Compound, Space group, Method, Result, measured
Sc2CrVO6, R3, r2SCAN+U, pressure derivative of the band gap -4.1 meV/GPa; theoretical hydrostatic deformation potential of the gap (dE_g/dlnV) 0.83 eV; theoretical logarithmic volume derivative of the minimum direct bandgap 0.83 eV; logarithmic derivative of the magnetic moment with respect to volume 0.23; hydrostatic bulk modulus 201 GPa, -
GeS, P2_12_12_1, DFT (r2SCAN), pressure derivative of the band gap -69.2 meV/GPa; theoretical hydrostatic deformation potential of the gap (dE_g/dlnV) 1.48 eV; theoretical logarithmic volume derivative of the minimum direct bandgap 1.87 eV; hydrostatic bulk modulus 21.4 GPa, "GeS (alpha-SnS type, Pnma): bulk modulus 40.7 GPa"
BaZnGeSe4, Ama2, r2SCAN+rVV10, pressure derivative of the band gap -54.6 meV/GPa; theoretical hydrostatic deformation potential of the gap (dE_g/dlnV) 1.70 eV; theoretical logarithmic volume derivative of the minimum direct bandgap 1.56 eV; hydrostatic bulk modulus 31.2 GPa, -
LiGaGeO4, R-3, DFT (r2SCAN), pressure derivative of the band gap 44.1 meV/GPa; theoretical hydrostatic deformation potential of the gap (dE_g/dlnV) -3.63 eV; theoretical logarithmic volume derivative of the minimum direct bandgap -3.63 eV; hydrostatic bulk modulus 82.2 GPa, -
C6H6CoNO3P, P-1, r2SCAN+rVV10, pressure derivative of the band gap -68.0 meV/GPa; theoretical hydrostatic deformation potential of the gap (dE_g/dlnV) 1.20 eV; theoretical logarithmic volume derivative of the minimum direct bandgap 1.10 eV; logarithmic derivative of the magnetic moment with respect to volume 0.07; hydrostatic bulk modulus 17.6 GPa, -
ZnInON, Pca2_1, DFT (r2SCAN), pressure derivative of the band gap 16.1 meV/GPa; theoretical hydrostatic deformation potential of the gap (dE_g/dlnV) -2.21 eV; theoretical logarithmic volume derivative of the minimum direct bandgap -2.21 eV; hydrostatic bulk modulus 137 GPa, -
SrCoF4, I4/mcm, r2SCAN+U, pressure derivative of the band gap 18.8 meV/GPa; theoretical hydrostatic deformation potential of the gap (dE_g/dlnV) -1.21 eV; theoretical logarithmic volume derivative of the minimum direct bandgap -1.18 eV; logarithmic derivative of the magnetic moment with respect to volume 0.06; hydrostatic bulk modulus 64.4 GPa, -
CaCuO2, Cmcm, DFT (r2SCAN), pressure derivative of the band gap 0.8 meV/GPa; theoretical hydrostatic deformation potential of the gap (dE_g/dlnV) -0.08 eV; theoretical logarithmic volume derivative of the minimum direct bandgap -0.18 eV; logarithmic derivative of the magnetic moment with respect to volume 0.03; hydrostatic bulk modulus 101 GPa, CaCuO2 (P4/mmm): bulk modulus 96 GPa
C10H7N3O5Zn, Cc, r2SCAN+rVV10, pressure derivative of the band gap -87.6 meV/GPa; theoretical hydrostatic deformation potential of the gap (dE_g/dlnV) 1.73 eV; theoretical logarithmic volume derivative of the minimum direct bandgap 1.27 eV; hydrostatic bulk modulus 19.7 GPa, -
NiSeS, P213, DFT (r2SCAN), pressure derivative of the band gap -25.7 meV/GPa; theoretical hydrostatic deformation potential of the gap (dE_g/dlnV) 2.16 eV; theoretical logarithmic volume derivative of the minimum direct bandgap 1.69 eV; logarithmic derivative of the magnetic moment with respect to volume 0.62; hydrostatic bulk modulus 84.2 GPa, -
Ni4Ta2O9, P-3c1, r2SCAN+U, pressure derivative of the band gap 1.0 meV/GPa; theoretical hydrostatic deformation potential of the gap (dE_g/dlnV) -0.19 eV; logarithmic derivative of the magnetic moment with respect to volume 0.11; hydrostatic bulk modulus 192 GPa, -
(AsCl4)(AsF6), P4/n, r2SCAN+rVV10, pressure derivative of the band gap 31.0 meV/GPa; theoretical hydrostatic deformation potential of the gap (dE_g/dlnV) -0.51 eV; theoretical logarithmic volume derivative of the minimum direct bandgap -0.67 eV; hydrostatic bulk modulus 16.4 GPa, -